NaLiGeS₃ in Cc, no. 9 / HSE06 / computed E_g^dir: 2.82 eV
cobalt dichloride (CoCl₂) in P4₂/nmc, no. 137 / r²SCAN+U / computed E_g^dir: 3.35 eV [measured: CoCl2 (R-3m): optical gap 3.35 eV (single crystal, charge-transfer absorption edge)]
TeO2 in P3121 / r²SCANh / computed E_g^dir: 3.73 eV / mass density: 5.65 g/cc [measured: TeO2 (alpha-TeO2 (paratellurite), P41212): smallest direct gap 3.79 eV (powder, diffuse reflectance spectroscopy); TeO2 (α (paratellurite), P41212): density 6 g/cm³ (single crystal)]
LiMnCrO₄ in Imma, no. 74 / r2SCAN / computed E_g^dir: 1.24 eV